{"formula": "monoclinic potassium triborate", "sg": "P21/c, monoclinic", "xc": "revPBE+D3", "formation energy [eV per atom]": -2.4, "measured": "K2B6O10 (phase not stated): formation enthalpy = -1107.4 kcal/mol (polycrystal, 298 K, solution calorimetry)"}
{"formula": "L21 Ni2MnIn", "xc": "PBE", "formation energy [eV per atom]": -0.1, "measured": "formation enthalpy = -97.99 kJ/mol, or -0.2539 eV/atom (298 K, direct reaction calorimetry)"}
{"formula": "rock-salt CaO", "sg": "Fm-3m", "case": "on the r2SCAN structure", "xc": "G0W0 from HSE06", "computed band gap [eV]": 6.9, "measured": "band gap = 7.09 eV (rock-salt)"}
{"formula": "TbMnO3", "sg": "Pnma", "xc": "r2SCAN", "remark": "without LO-TO splitting", "highest zone-center phonon frequency [cm⁻¹]": 649, "measured": "highest zone-centre phonon = 644.4 cm⁻¹ (orthorhombic perovskite, single crystal, 300 K, far-infrared reflectivity)"}
{"formula": "orthorhombic rubidium tetrachlorocuprate", "sg": "Cmce, orthorhombic", "xc": "HSE06", "isotropic shear modulus [GPa]": 6.65, "isotropic Young's modulus [GPa]": 17.1, "isotropic Poisson's ratio": 0.289, "elastic constant C11 [GPa]": 37.4, "elastic constant C12 [GPa]": 9.8, "elastic constant C13 [GPa]": 10.9}
{"formula": "defect chalcopyrite CdGa2S4", "sg": "I-4", "xc": "BEEF-vdW", "volume [Å³ per atom]": 24, "measured": "volume = 22.37 Å³/atom (diffraction)"}
{"formula": "monoclinic gallium oxide", "xc": "PET-MAD, Reuss's bound at 300 K, on a structure that the potential relaxed and DFT didn't", "bulk modulus [GPa]": 171, "measured": "bulk modulus = 202 GPa (β)"}
{"formula": "tetragonal tungsten disilicide", "sg": "I4/mmm, tetragonal", "xc": "MACE-MPA-0 (a learned potential that was trained on PBE), at its own relaxed structure and not DFT's", "formation energy [eV per atom]": -0.4, "measured": "formation enthalpy = -92 kJ/mol (MoSi2-type, C11b, 298 K)"}
{"formula": "L10 platinum manganese", "xc": "PBE", "volume [Å³ per atom]": 15, "measured": "volume = 14.66 Å³/atom (diffraction)"}
{"formula": "hexagonal YNiAl", "sg": "P-62m, hexagonal", "xc": "PBE", "volume [Å³ per atom]": 18}
{"formula": "monoclinic Pb2Nb2O3(SeO3)4", "sg": "C2/c, monoclinic", "xc": "r²SCAN0", "formation energy [eV per atom]": -1.6}
{"formula": "stibnite antimony trisulfide", "xc": "r²SCAN+rVV10, harmonic", "highest phonon at Γ with LO-TO splitting [cm⁻¹]": 345}